With PBEsol, we obtain for La3 Nb1 O14 Ta1 Y3 (No. 1) (+1.6% biaxial strain parallel to (001)) a V/N of 14 Å^3/atom.

Calculations on Ge1 Sn1 (No. 216) (at a pressure of 6 GPa) with r2SCAN yield a V/N of 26 Å^3/atom.

Calculations on Ru2NiAl3 (Pmmm) (+1.5% uniaxial strain along [100]) with PBE yield a V/N of 13 Å^3/atom.

With PBE, we obtain for Ge2 Pt1 (No. 191) a V/N of 17 Å^3/atom. When Ge2 Pt1 (Pnnm) is measured, the volume is 17.39 Å³/atom (diffraction).

Calculations on cubic PbTiO3 (Pm-3m) with optB86b-vdW yield a V/N of 12 Å^3/atom. In the lab, PbTiO3 (P4mm) shows a volume of 12.63 Å³/atom (diffraction).

With PBE, we obtain for Ba2 O9 Sr1 Zr3 (No. 123) a V/N of 15 Å^3/atom.

Calculations on Co2 Ge1 Si1 (No. 4) (+0.75% uniaxial deformation along [100]) with PBEsol yield a V/N of 11 Å^3/atom.

With LDA, we obtain for VOCl (P2/c) a V/N of 14 Å^3/atom. When VOCl (Pmmn) is measured, the volume is 16.44 Å³/atom (diffraction).

With PET-MAD-S 1.6 (machine-learned potential), we obtain for Hf1 O4 Sn1 (No. 18) a V/N of 12 Å^3/atom.

With vdW-DF2, we obtain for α-Ti a V/N of 18 Å^3/atom. Experiment gives it a volume of 17.64 Å³/atom (diffraction).

With PBE, we obtain for Al2 As1 Ga2 P3 (No. 6) a V/N of 22 Å^3/atom.

Calculations on Ge2 Mg1 O6 Zn1 (No. 146) with rigid-ion Morse (force field) yield a V/N of 10 Å^3/atom.

Calculations on Cs2TlBiBr6 (Fm-3m) (-1.6% biaxial strain in the (001) plane) with PET-OMAD-S+D3(BJ) (machine-learned potential) yield a V/N of 38 Å^3/atom.

Calculations on Al1 Au1 Te2 (No. 156) with optB88-vdW yield a V/N of 33 Å^3/atom.

With PBE, we obtain for CsNbO3 (Amm2) a V/N of 19 Å^3/atom. When CsNbO3 (P21/c) is measured, the volume is 18.67 Å³/atom (diffraction).

With vdW-DF, we obtain for palmierite-type Sr3V2O8 a V/N of 15 Å^3/atom. Measurements on Sr3V2O8 (R-3m) find a volume of 14.10 Å³/atom (diffraction).

Calculations on C3 Ge1 Si3 Sn1 (No. 156) (+0.5% uniaxial deformation along [1-100]) with PBEsol yield a V/N of 14 Å^3/atom.

Calculations on Fe1 Ir1 (No. 166) with PET-OMat-S (machine-learned potential) yield a V/N of 13 Å^3/atom.

With PET-OMat-S (machine-learned potential), we obtain for Hf1 Mo1 P2 (No. 164) (+2.4% uniaxial deformation along [11-20]) a V/N of 16 Å^3/atom.

Calculations on SrPbSn2O6 (I-42m) (+1% uniaxial strain along [001]) with MACE-MPA-0 (machine-learned potential) yield a V/N of 14 Å^3/atom.

With PBE, we obtain for Ba2 Bi1 O6 Ta1 (No. 148) (-2% uniaxial deformation along [1-100]) (remark: doubtful: the cells may differ in a second way, such as a distortion that only some of them made, so their differences needn't come from the stated change) a V/N of 16 Å^3/atom.

Calculations on Al1 Ga1 In1 N3 (No. 8) with PET-MAD-S 1.6 (machine-learned potential) yield a V/N of 12 Å^3/atom.

Calculations on KNaLi2Se2 (P4mm) (-1% biaxial strain in the (001) plane) with PBE yield a V/N of 23 Å^3/atom.

Calculations on TaNb2N3 (Amm2) (+1.5% uniaxial strain along [010]) with MACE-MPA-0 (machine-learned potential) yield a V/N of 11 Å^3/atom.

With PBEsol, we obtain for SnSi3Ge4 (Amm2) (+2.4% uniaxial strain along [010]) a V/N of 23 Å^3/atom.

With PBEsol, we obtain for Ag2O3 (Fdd2) a V/N of 12 Å^3/atom. Measurements on it find a volume of 12.36 Å³/atom (diffraction).

With optB88-vdW, we obtain for Ta1 Ti2 (No. 156) a V/N of 17 Å^3/atom.

Calculations on HfReS2Se2 (P-6m2) with LDA yield a V/N of 20 Å^3/atom.

With PET-MAD-S 1.6 (machine-learned potential), we obtain for As2 Ca1 Cd2 (No. 164) a V/N of 24 Å^3/atom. In experiments on As2 Ca1 Cd2 (P-3m1), the volume is 23.99 Å³/atom (diffraction).

With PBE, we obtain for 2H-Si (+2.4% uniaxial deformation along [1-100]) a V/N of 21 Å^3/atom. In experiments on unstrained Si (Fd-3m), the volume is 20.02 Å³/atom (300 K, diffraction).

Calculations on alpha-GeTe (No. 160) (+0.8% biaxial strain parallel to (0001)) with PET-MAD-S 1.6 (machine-learned potential) yield a V/N of 28 Å^3/atom. As measured, unstrained GeTe (Fm-3m) has a volume of 26.81 Å³/atom (diffraction).

Calculations on Ge1 Nb1 Si5 W2 (No. 107) with PET-MAD-S 1.6 (machine-learned potential) yield a V/N of 14 Å^3/atom.